Simulation summary

crystal  symmetry  system  functional  remark  result  observed
TiOF2  P4/mmm  at 1.5 GPa  GGA-PBE  doubtful  electron effective mass m* 1.46 m_e  -
Rb4Sb3Br3  Cm  -  GGA-PBEsol  -  volume 40 Å³/atom  -
wurtzite AlSb  P63mc  -  GGA-PBE  -  calculated minimum direct band gap 0.957 eV  AlSb (zincblende, F-43m): smallest direct gap 2.2 eV (300 K)
Sb2SSeTe  -  sheet, +3% biaxial strain in its plane  GGA-PBE  -  average nearest-neighbour interatomic distance 2.906 Å; out-of-plane distance between the outermost atoms 6.673 Å; shortest bond length from Te to its first coordination sphere 3.009 Å; maximum first-shell Te–neighbour separation r_max 3.009 Å  -
ordered Ge0.75Si0.25  R3m  +2.4% biaxial strain in the (11-20) plane, other dimensions held  GFN1-xTB (tight binding)  -  lowest zone-center optical phonon frequency (negative if imaginary) 62.70 cm⁻¹  -
In3BAs3Bi  Amm2  -  PET-OMat-S (machine-learned potential)  -  lowest zone-center optical phonon frequency (negative if imaginary) 17.89 cm⁻¹  -
ScGaAl4N6  Cm  -  GGA-PBEsol  -  volume 11 Å³/atom  -
ordered Mg0.5Zn0.5Se  Cm  -  GGA-PBEsol  -  theoretical density 4.235 g/cm3; average nearest-neighbour interatomic distance 2.476 Å; unit-cell parameter a 15.10 Å; unit-cell edge length b 4.088 Å; c-axis lattice parameter 7.111 Å; cell angle beta (conventional cell) 117.8 degrees  -
CrB-type nickel monoboride  -  -  GGA-PBEsol  -  volume 8 Å³/atom  volume 8.02 Å³/atom (diffraction)
yttrium monoaluminate  R-3c  -1.2% uniaxial strain along [0001]  PET-OMat-S (machine-learned potential)  -  lowest zone-center optical phonon frequency (negative if imaginary) 57.35 cm⁻¹  -
Ga2AlN3  I-4m2  -  GGA-PBE  -  incompressibility 178 GPa  -
θ-CuGa2  -  -1.5% biaxial strain in the (001) plane  vdW-DF-cx  without LO-TO splitting  highest phonon wavenumber at q = 0 (without LO–TO splitting) 243 cm⁻¹  -
Al5P3Sb2  R3m  -  PET-OMat-S (machine-learned potential)  -  volume 24 Å³/atom  -
Ti5Fe3NiSb4  R3m  -  GGA-PBE  -  unit-cell parameter a 4.268 Å; c-axis lattice parameter 41.53 Å  -
W3GeV5  Fmm2  -  SevenNet-0 (machine-learned potential)  -  incompressibility 216 GPa  -
Al4TaC4  P-3m1  -  SevenNet-0 (machine-learned potential)  -  enthalpy of formation -0.2 eV/atom  -